* wakefieldite (yttrium orthovanadate), neutral hydrogen interstitial, 36-atom cell: r2SCAN largest host-atom relaxation distance 0.434 angstrom
* Ni₃Sn₄(001) surface (C2/m), 15.0 Å film: r2SCAN electronic density of states near the Fermi level (within about 0.2 eV) 0.518 states/eV per atom
* FeNiB2 (Pmc21), (010) surface, 7.8 Å film: LDA (remark: doubtful) WF 5.38 eV
* L11 CuNi(11-20) surface, 3.7 Å film: PBEsol electronic density of states near the Fermi level (within about 0.2 eV) 1.009 states/eV per atom, spin polarization near the Fermi level -46.99 %, maximum atom-resolved spin moment 0.540 Bohr magnetons
* D03 Fe₃Ni(110) surface, 6.0 Å film: PBEsol electronic density of states near the Fermi level (within about 0.2 eV) 1.052 states/eV per atom, spin polarization near the Fermi level -61.79 %, maximum atom-resolved spin moment 2.785 Bohr magnetons
* Al₃O₆Y (R3), neutral vacancy on the aluminum sublattice (site 1 of 3), 40-atom cell: LDA (remark: doubtful) calculated maximum bandgap in the neighbourhood of the Fermi energy 5.001 eV
* As₂Ga₂InSb (P3m1), neutral vacancy on the antimony sublattice, 24-atom cell, from the pure elements: MACE-MPA-0 (machine-learned potential) formation enthalpy 2.16 eV
* Cd3SeTe2 (Imm2), (010) surface, 13.5 Å film: PBEsol specific surface energy 0.26 J/m^2
* In5Ga3Te8 (C2): r2SCAN E_f -0.36 eV per atom
* ordered Ga₀.₅Al₀.₅Se₀.₇₅S₀.₂₅ (P3m1), chlorine dopant on a sulfur site (site 1 of 2), 12.5% Cl: PBE+D3(BJ) unit-cell parameter a 3.712 angstrom, c-axis lattice parameter 31.92 angstrom, average distance from the impurity site to the 3 nearest atoms 2.627 angstrom, change in average atomic volume 0.312 %
* 2H-molybdenum disulphide, rhenium dopant on a molybdenum site, 1 in 8: PBE+D3(BJ) unit-cell parameter a 3.141 angstrom, c-axis lattice parameter 12.01 angstrom, average distance from the impurity site to the 6 nearest atoms 2.389 angstrom, change in average atomic volume -0.901 %
* Bi₂NiPd(11-20) surface (P-3m1), 4.2 Å film: PBE electronic density of states near the Fermi level (within about 0.2 eV) 0.533 states/eV per atom
* CaCd2P2 (P-3m1), (11-20) surface, 8.6 Å film: r2SCAN electron affinity 3.39 eV
* ordered Hf₀.₅Zr₀.₅SiO₄ (I-4m2), aluminum dopant on a silicon site (site 2 of 2), 1 in 6: AM05 (remark: doubtful) total magnetic moment per cell 0.399 Bohr magnetons, maximum atom-resolved spin moment 0.042 Bohr magnetons
* AsGa₄In₂Sb₅ (Pm), tin dopant on an indium site (next to 4 Sb), 1 in 4: PBEsol electronic density of states near the Fermi level (within about 0.4 eV) 0.136 states/eV per atom
* Ga3AlAs2P2 (P1), Ge substituting for Ga (site 3 of 3), 1 in 12: PET-OMat-S (machine-learned potential) substitutional energy 0.98 eV
* SrAl2Si2 (P-3m1): PBE unit-cell parameter a 4.207 angstrom, c-axis lattice parameter 7.437 angstrom; vs experiment: a = 4.19, c = 7.429 Å (trigonal CaAl2Si2-type, powder XRD)
* SnPtSe4 (C2/m), sheet, 2 layers: vdW-DF-C09 calculated Eg (direct) 0.819 eV
* Hf3TiS8 (P-3m1), sheet, 1 layer: PBE+D3(BJ) ionization potential (IP) 6.19 eV
* HgPt₃ (Pm-3m): PBEsol electronic density of states near the Fermi level (within about 0.4 eV) 0.870 states/eV per atom
* C₂PTa (R3m): PET-OMAD-S (machine-learned potential) average volume per atom 11.5 A^3/atom
* AgCsF₃ (I4/mcm), neutral vacancy on the silver sublattice, 30-atom cell: r2SCAN average outward breathing displacement of the defect's nearest neighbours 0.276 angstrom, largest host-atom relaxation distance 0.464 angstrom
* β-TaNO (P21/c), (001) surface, 5.1 Å film: PBE (remark: doubtful: it includes the strain energy of another functional's geometry) specific surface energy 1.32 J/m^2
* ordered GaTe₀.₅Se₀.₅, ultrathin sheet: MS2 calculated maximum bandgap in the neighbourhood of the Fermi energy 1.602 eV, calculated energy gap between occupied and unoccupied states 1.602 eV
* SnGeBi4Te8 (Cm), sheet, 2 layers: PBE+D3(BJ) (remark: doubtful) WF 5.11 eV
* BaSr2Ti3O9 (P-3m1), neutral O vacancy (site 2 of 2), 30-atom cell, from the pure elements: SevenNet-l3i5 (machine-learned potential) formation enthalpy 4.91 eV
* Br₃CsTi (P6₃/mmc): LDA calculated bandgap energy 0.00 eV
* Li2SnN2 (P-3m1): HSE06@PBE calculated Eg (direct) 3.365 eV
* ordered Hf₀.₅Zr₀.₅Se₂ (C2/m): LDA (remark: doubtful: the gap is so narrow that the bands may be crossed or inverted) calculated bandgap energy 0.04 eV
* LiMgSn (F-43m): PBEsol electronic density of states near the Fermi level (within about 0.2 eV) 0.428 states/eV per atom, mean magnitude of the group velocity on the Fermi surface 8.366 10⁵ m/s
* Ge₆Ti₂W (C222): PBEsol E_f -0.37 eV per atom
* NiCuAl (I4mm): PBEsol average volume per atom 11.7 A^3/atom